{"formula": "TaNbAsP", "sg": "Imm2", "xc": "HISS", "density of states within about 0.2 eV of the Fermi energy [states/eV per atom]": 0.089}
{"formula": "VSCl", "sg": "C2/m", "xc": "r²SCAN+D3(BJ)", "remark": "doubtful", "formation energy per atom [eV/atom]": -1.46}
{"formula": "Pd8TeS", "sg": "P-4", "case": "-2.4% biaxial strain in the (001) plane", "xc": "DFT (LDA)", "density of states within about 0.2 eV of the Fermi energy [states/eV per atom]": 0.475}
{"formula": "GaAlNP", "sg": "P3m1", "case": "-1.5% uniaxial strain along [11-20]", "xc": "rSCAN", "mean atomic volume [Å^3/atom]": 15.0}
{"formula": "Mn2CoGa", "sg": "P4mm", "xc": "PBEsol+SOC", "net spin moment [μ_B/atom]": 1.71, "experiment": "Mn2CoGa (F-43m): saturation moment per atom 0.5125 μB (polycrystal, 5 K, SQUID VSM magnetisation)"}
{"formula": "VMo2", "sg": "Cmcm", "xc": "DFT-HSE06", "density of states within about 0.2 eV of the Fermi energy [states/eV per atom]": 0.446}
{"formula": "AuBiS2", "sg": "R-3m", "xc": "PET-OMat-S (machine-learned potential)", "lowest q = 0 optical phonon frequency ν_opt (minus sign if imaginary) [cm^-1]": 39.71}
{"formula": "Li2Cu", "sg": "I4/mmm", "xc": "PBEsol+SOC", "density of states within about 0.2 eV of the Fermi energy [states/eV per atom]": 0.383, "avg. Fermi velocity v_F [10⁵ m/s]": 6.932}
{"formula": "KZrF5", "sg": "Immm", "case": "ε_biax = -1% in the (001) plane", "xc": "DFT (LDA)", "mean atomic volume [Å^3/atom]": 18.2, "experiment": "unstrained KZrF5 (P-1): volume 13.64 Å³/atom (293 K, diffraction)"}
{"formula": "indium vanadate", "sg": "Cmcm", "xc": "HSE06+BSE", "lowest direct exciton binding energy [eV]": 1.092, "lowest bright exciton energy [eV]": 3.746, "refractive index n at 589 nm with electron-hole interaction": 2.091}
{"formula": "NbMnFe", "sg": "Imma", "xc": "MACE-MPA-0 (machine-learned potential)", "mean atomic volume [Å^3/atom]": 13.1}
{"formula": "TlCuAgInCl6", "sg": "R3", "xc": "PET-OMat-S (machine-learned potential)", "Hill-averaged shear modulus G_H [GPa]": 4.84, "E_VRH [GPa]": 13.08, "frequency of the highest optical mode at Γ in the computed cell [cm^-1]": 255.3, "VRH Poisson's ratio": 0.349, "longitudinal sound velocity v_l (polycrystalline) [km/s]": 2.301, "S-wave velocity of the polycrystalline material [km/s]": 1.107}
{"formula": "ScAgOSe", "sg": "P4/nmm", "xc": "DFT-r2SCAN", "formation energy per atom [eV/atom]": -1.97}
{"formula": "MgZr3N", "sg": "Pmmm", "case": "-3.6% [100] uniaxial strain, lateral dimensions fixed", "xc": "MN15-L", "density of states within about 0.2 eV of the Fermi energy [states/eV per atom]": 0.610}
{"formula": "FeB", "sg": "Cmcm", "xc": "PBEsol+DMFT", "largest persistent d-electron local moment in the paramagnet [μ_B]": 0.983, "largest instantaneous d-shell moment m_inst [μ_B]": 1.926, "quasiparticle mass enhancement": 2.746}
{"formula": "ScNb2Mo", "sg": "Immm", "xc": "DFT-PBEsol", "VRH Poisson's ratio": 0.336, "longitudinal sound velocity v_l (polycrystalline) [km/s]": 5.278, "S-wave velocity of the polycrystalline material [km/s]": 2.624, "Debye temperature Θ_D from the average sound velocity [K]": 335.7}